Simulation summary

When rock-salt AlSb (Fm-3m) is calculated with optB88-vdW (remark: without LO-TO splitting), the ω_max(Γ) is 125 cm-1. Experiment gives AlSb (F-43m) a highest zone-centre phonon of 319 cm⁻¹ (infrared reststrahlen reflectivity).

When strontium calcium hydride (SrCaH₄) (Pmn2₁) is calculated with PET-OMat-S (machine-learned potential) (remark: without LO-TO splitting), the ω_max(Γ) is 1081 cm-1.

When TlAlSSe (P4/mmm) is calculated with PBE (remark: without LO-TO splitting), the ω_max(Γ) is 200 cm-1.

When scandium aluminum nitride (Sc₅AlN₆) (Cm) is calculated with PET-OMAD-S (machine-learned potential) (remark: without LO-TO splitting), the ω_max(Γ) is 689 cm-1.

When yttrium gallium nitride (YGaN₂) (P-4m2) (in the ScGaN₂ lattice) is calculated with PBE (remark: without LO-TO splitting), the ω_max(Γ) is 673 cm-1.

When ZrIr₃Si₃Ge (Pm) is calculated with PET-MAD-S 1.6 (machine-learned potential) (remark: without LO-TO splitting), the ω_max(Γ) is 440 cm-1.

We ran PBE on barium yttrium niobium oxide (Ba₂YNbO₆) (Fm-3m) (applied [110]–[001] shear of +5.4%) (remark: without LO-TO splitting) and found that its ω_max(Γ) is 773 cm-1. Experimentally, unstrained Ba2YNbO6 (Fm-3m) has a highest zone-centre phonon of 806 cm⁻¹ (powder, Raman).

We ran PBE on InGa₅P₅As (P3m1) (+1% uniaxial deformation along [0001]) (remark: without LO-TO splitting) and found that its ω_max(Γ) is 363 cm-1.

When gallium sulfide (GaS) (R-3m) (-1% uniaxial deformation along [1-100]) is calculated with PET-MAD-S 1.6+D3(BJ) (machine-learned potential) (remark: without LO-TO splitting), the ω_max(Γ) is 364 cm-1. In experiments on GaS (3R rhombohedral R-3m), the highest zone-centre phonon is 362 cm⁻¹ (film, Raman).

When NaCl-type ScS is calculated with r2SCAN+SOC (remark: without LO-TO splitting), the ω_max(Γ) is 316 cm-1.

We ran MACE-MPA-0 (machine-learned potential) on Ti₂N₂O (Cmc2₁) (remark: without LO-TO splitting) and found that its ω_max(Γ) is 743 cm-1.

When wurtzite GaAs (P6₃mc) (+2.4% biaxial strain parallel to (0001), zero out-of-plane strain) is calculated with Tersoff (force field) (remark: without LO-TO splitting), the ω_max(Γ) is 330 cm-1. Measurements on GaAs (P63mc) find a highest zone-centre phonon of 267 cm⁻¹ (nanostructure, Raman scattering at room temperature).

We ran PBEsol on Li₂SO₄ (Fddd) (remark: without LO-TO splitting) and found that its ω_max(Γ) is 1119 cm-1. Experiment gives Li2SO4 (P21/c) a highest zone-centre phonon of 1194 cm⁻¹ (Raman).

We ran PBEsol on Sn₂GeSi₅ (Cm) (remark: without LO-TO splitting) and found that its ω_max(Γ) is 438 cm-1.

When nickel bismuth tin oxide (NiBi₂SnO₆) (Cm) is calculated with MACE-MPA-0 (machine-learned potential) (remark: not the ground state; without LO-TO splitting), the ω_max(Γ) is 631 cm-1.

When AlB2-type VB2 (P6/mmm) (-3% biaxial strain in the (0001) plane, other dimensions held) is calculated with PBE (remark: without LO-TO splitting), the ω_max(Γ) is 1036 cm-1.